Computed values

Formula & Symmetry & System & Method & Remark & Result & measured \\
\hline
CdIn4Sb4Se & Cm & - & HSE06 & - & computed widest gap in the density of states around EF 0.298 eV; computed electronic gap between occupied and empty levels 0.298 eV & - \\
Gd2Mo3O12 & P-421m & N substituting for O (site 3 of 4), 1 in 24 & RS-DDH & doubtful & computed widest gap in the density of states around EF 3.149 eV & - \\
Rb₃IrO₄ & I4/mmm & Cl_{O}, 6.25% Cl doping & HISS & - & computed widest gap in the density of states around EF 1.958 eV; computed electronic gap between occupied and empty levels 1.958 eV; net spin magnetic moment per cell 7 μB; largest local magnetic moment (spin contribution) 0.842 μB & - \\
breyite (CaSiO₃) & - & Sn_{Si} (site 1 of 3), substituted fraction x = 1/6 & WC & - & computed widest gap in the density of states around EF 3.612 eV; computed electronic gap between occupied and empty levels 3.612 eV & - \\
K₄RuN₆O₁₂ & R3̄ & V_{O}⁰ (4-fold site), 46-site supercell & HSE06 & - & computed widest gap in the density of states around EF 2.572 eV; computed electronic gap between occupied and empty levels 2.572 eV & - \\
Cd6SeTe5 & P3m1 & neutral Cd vacancy (site 2 of 6), 36-atom cell & DSH & - & computed widest gap in the density of states around EF 0.684 eV; computed electronic gap between occupied and empty levels 0.000 eV & - \\
HfSn₂GeO₈ & Cm & Hfᵢ⁰, 36-site supercell & HSE06 & - & computed widest gap in the density of states around EF 2.209 eV; computed electronic gap between occupied and empty levels 2.209 eV & - \\
TiS₃ & P2₁/m & Ca_{Ti}, substituted fraction x = 1/8 & HSE06 & - & computed widest gap in the density of states around EF 0.663 eV; computed electronic gap between occupied and empty levels 0.663 eV & undoped TiS3 (P21/m): band gap 1.0 eV \\
BaSrMnO₄ & I4mm & Pb_{Sr}, substituted fraction x = 1/4 & HSEsol & - & computed widest gap in the density of states around EF 1.783 eV; computed electronic gap between occupied and empty levels 1.783 eV; net spin magnetic moment per cell 0.000 μB; largest local magnetic moment (spin contribution) 2.676 μB & - \\
Li4OBr2 & I4/mmm & Mg substituting for Li (10-fold site), 1 in 36 & HSE06 & - & computed widest gap in the density of states around EF 4.816 eV; computed electronic gap between occupied and empty levels 0.405 eV; net spin magnetic moment per cell 1 μB; largest local magnetic moment (spin contribution) 0.075 μB & - \\
TiSi₃O₈ & P2/m & - & HSE06 & - & computed widest gap in the density of states around EF 2.774 eV; computed electronic gap between occupied and empty levels 2.774 eV & - \\
MgPb₃Sn₂Se₆ & P3m1 & - & r2SCAN & - & computed widest gap in the density of states around EF 0.202 eV; computed electronic gap between occupied and empty levels 0.202 eV & - \\
Cs₅Nb₂S₄Cl₉ & Immm & Zr_{Nb}, substituted fraction x = 1/4 & MN15 & - & computed widest gap in the density of states around EF 3.957 eV; computed electronic gap between occupied and empty levels 3.957 eV; net spin magnetic moment per cell 1 μB; largest local magnetic moment (spin contribution) 0.701 μB & - \\
wurtzite BP & P6₃mc & - & r2SCAN & - & computed widest gap in the density of states around EF 1.205 eV; computed electronic gap between occupied and empty levels 1.205 eV & BP (zinc blende, F-43m): band gap 2.0 eV \\
NbOBr₂ & - & Sb_{Nb} in a sheet, substituted fraction x = 1/8 & HISS+SOC & - & computed widest gap in the density of states around EF 1.549 eV; computed electronic gap between occupied and empty levels 1.549 eV & - \\
Pb₃Sn₂S₂Se₃ & R3m & Br_{S} (next to 6 Pb), 25% Br doping & HSE06 & - & computed widest gap in the density of states around EF 0.284 eV; computed electronic gap between occupied and empty levels 0.000 eV & - \\
ordered Mg₀.₅Zn₀.₅Se₀.₅Te₀.₅ & R3m & As_{Se}, substituted fraction x = 1/7 & PBEsol & - & computed widest gap in the density of states around EF 1.583 eV; computed electronic gap between occupied and empty levels 0.000 eV & - \\
KTaO₃ & Pm3̄m & - & PBEsol+SOC & - & computed widest gap in the density of states around EF 1.915 eV; computed electronic gap between occupied and empty levels 1.915 eV & band gap 3.4 eV \\
Ag₃CuF₈ & R3̄m & Au_{Cu}, substituted fraction x = 1/4 & HSE06 & - & computed widest gap in the density of states around EF 0.254 eV; computed electronic gap between occupied and empty levels 0.055 eV; net spin magnetic moment per cell 0.000 μB; largest local magnetic moment (spin contribution) 1.246 μB & - \\
Ga3Al4P7 & R3 & neutral P-on-Ga antisite, 28-atom cell & r²SCAN+D3(BJ)-ATM & - & computed widest gap in the density of states around EF 1.252 eV; computed electronic gap between occupied and empty levels 0.298 eV & - \\
Sn3Ge7Si6 & Cm & neutral Ge-on-Si antisite (site 6 of 6), 48-atom cell & B3LYP & - & computed widest gap in the density of states around EF 0.440 eV; computed electronic gap between occupied and empty levels 0.440 eV & - \\
Cs₂AuSb & Cmcm & - & PBEsol & - & computed widest gap in the density of states around EF 1.025 eV; computed electronic gap between occupied and empty levels 1.025 eV & - \\
SrCaHgP₂ & Cmc2₁ & P_{Hg}⁰, 30-site supercell & HSE06 & - & computed widest gap in the density of states around EF 0.432 eV; computed electronic gap between occupied and empty levels 0.000 eV & - \\
ordered Cd₀.₅Zn₀.₅S₀.₈Se₀.₂ & Cm & - & HSE06 & - & computed widest gap in the density of states around EF 2.216 eV; computed electronic gap between occupied and empty levels 2.216 eV & - \\